formula	symmetry	system	theory	remark	result	expt.
PtRhTi2Si2	P-6m2, hexagonal	-	SevenNet-l3i5 (machine-learned potential)	doubtful: it relaxed to a cell whose proportions differ from the given one's by over 8%	C44 50.64 GPa; Hill-averaged Poisson ratio 0.387; longitudinal wave velocity of the polycrystalline aggregate 5.260 km s⁻¹; polycrystalline shear wave velocity 2.256 km s⁻¹; Θ_D (elastic) 309.5 K	-
Al2RuTiSc2	I4mm, tetragonal	-	vdW-DF-cx	doubtful: it includes the strain energy of another functional's geometry	mixing energy relative to Sc3RuAl2 and Ti3RuAl2 in the P4/mmm structure 5.768 meV/atom	-
wurtzite AlN	P6_3mc, hexagonal	-	r2SCAN+D3(BJ)	-	minimum optical phonon frequency ω_min at the Γ point (imaginary modes negative) 249.5 cm⁻¹; average high-frequency dielectric constant 4.186; directionally averaged long-wavelength refractive index 2.046; linear birefringence (e-ray index minus o-ray index) 0.047	electronic permittivity = 4.6, refractive index = 2.2
BaPtCu	P-6m2	on the lattice of BaPtZn	MGGAC	-	average DOS within approximately ±0.2 eV of the Fermi level 0.370 states/eV per atom; Fermi-surface average of v_F 6.513 10⁵ m/s	-
Sn2Ir2Al	P-3m1, trigonal	-	MACE-MPA-0 (machine-learned potential)	-	mean atomic volume 18.3 Å3/atom	-
SnY2CaO6	R3, rhombohedral	(10-10) in-plane biaxial strain of +3%	MACE-MPA-0 (machine-learned potential)	-	mean atomic volume 14.9 Å3/atom	-
CrZr4	R-3m, rhombohedral	-	DFT-PBEsol	-	C33 195.8 GPa; C44 34.84 GPa; Hill-averaged Poisson ratio 0.352; longitudinal wave velocity of the polycrystalline aggregate 4.758 km s⁻¹; polycrystalline shear wave velocity 2.276 km s⁻¹; Θ_D (elastic) 281.9 K	-
CdPt2	P-3m1, trigonal	-	r2SCAN+SOC	-	mean atomic volume 16.3 Å3/atom	-
Ru4YLa	F-43m, cubic	-	PBEsol+SOC	-	average DOS within approximately ±0.2 eV of the Fermi level 1.258 states/eV per atom	-
NiIrNa2	R3m, rhombohedral	-	PBEsol+DMFT	-	highest long-lived on-site d-electron moment in the paramagnetic (PM) phase 0.376 μ_B; largest instantaneous d-electron local moment 1.070 μ_B; mass enhancement m*/m 1.536	-
AlInCaCl5F	P1, triclinic	-	DFT-r2SCAN	-	average Cl nearest-neighbor distance 2.355 angstrom	-
CaTl2Te4	Cccm	on the lattice of CaIn2Te4	HSE03+SOC	doubtful: the gap is so narrow that the bands may be crossed or inverted	computed E_g 0.10 eV	-
Pd2ZnAl	Fm-3m	-	HISS	-	average DOS within approximately ±0.4 eV of the Fermi level 0.299 states/eV per atom; highest Γ-point phonon frequency of the simulation cell 288.9 cm⁻¹	-
Y2AlGaW2O12	P-3	-	r2SCAN+D3(BJ)-ATM	doubtful	direction-averaged hole mass m_h (harmonic mean) 2.189 m_e	-
AlGa3N3As	Pm, monoclinic	(001) in-plane biaxial strain of +2.4%	SevenNet-0 (machine-learned potential)	-	elastic strain energy 6.546 meV/atom; average in-plane normal stress (+ tensile, − compressive) 3.159 GPa	-
W2CSi	Pmc21	-	PET-MAD-S 1.6 (machine-learned potential)	-	E_form 0.26 eV/atom	-
W2Ru6Al3Ga	I4mm	-	DFT-r2SCAN	-	bulk modulus K 244 GPa	-
Hf3C2F	P-3m1, trigonal	-	r2SCAN+D3(BJ)-ATM	-	average DOS within approximately ±0.2 eV of the Fermi level 0.289 states/eV per atom	-
rock-salt HfC	Fm-3m	+2% biaxial strain in the (111) plane	DFT-PBEsol	without LO-TO splitting	highest phonon wavenumber at q = 0 (without LO–TO splitting) 430 cm⁻¹	-
ordered CaMg1.5Zn0.5	R-3m, rhombohedral	-	OFR2	-	mean atomic volume 25.1 Å3/atom	-
ordered Ta0.25Nb0.75VAl	Pmm2, orthorhombic	(001) in-plane biaxial strain of +0.5%	DFT-PBEsol	without LO-TO splitting	highest phonon wavenumber at q = 0 (without LO–TO splitting) 508 cm⁻¹	-
Ga2PtRh3	P2/m, monoclinic	(001) in-plane biaxial strain of +2%	DFT-HSE06	-	mean atomic volume 14.2 Å3/atom	-
ordered Cd0.25Hg0.25Zn0.5Te	Cm, monoclinic	-	DFT-r2SCAN	-	computed E_g 0.84 eV	-
B5N4Sb	Imm2	-	PET-OMat-S (machine-learned potential)	-	mean atomic volume 8.0 Å3/atom	-
Zn2Ag2LaBa	P-3m1, trigonal	-	DFT-HSE06	-	mean atomic volume 27.0 Å3/atom	-
ordered Ge0.75Si0.25	P-4m2, tetragonal	at a pressure of 8 GPa	DFT-PBEsol	-	mean atomic volume 20.1 Å3/atom	-
FeW5	P4/mmm, tetragonal	-	MACE-MPA-0 (machine-learned potential)	-	C44 108.3 GPa; Hill-averaged Poisson ratio 0.338; longitudinal wave velocity of the polycrystalline aggregate 5.208 km s⁻¹; polycrystalline shear wave velocity 2.579 km s⁻¹; Θ_D (elastic) 347.5 K	-
ordered Rb0.5K0.5LiSe	P4mm, tetragonal	-	MS1	doubtful	direction-averaged hole mass m_h (harmonic mean) 1.060 m_e	-
K2NaI3	I4/mmm, tetragonal	-	PET-MAD-S 1.6 (machine-learned potential)	-	Hill shear modulus 8.03 GPa; Young's modulus (Voigt–Reuss–Hill average) 20.14 GPa; C11 23.22 GPa; C12 12.58 GPa; C13 4.35 GPa; C33 34.05 GPa	-
TiSe	P-6m2, hexagonal	-	DFT-r2SCAN	-	mean atomic volume 17.1 Å3/atom	TiSe (P63/mmc): volume = 17.06 Å³/atom (diffraction)
CuBa2O2F2	I4/mmm, tetragonal	shear strain of +3.6% between the [110] and [001] directions	TM	-	average DOS within approximately ±0.2 eV of the Fermi level 0.107 states/eV per atom	-
NiPtGeSi	Pmn2_1, orthorhombic	-	MACE-MPA-0 (machine-learned potential)	without LO-TO splitting	highest phonon wavenumber at q = 0 (without LO–TO splitting) 403 cm⁻¹	-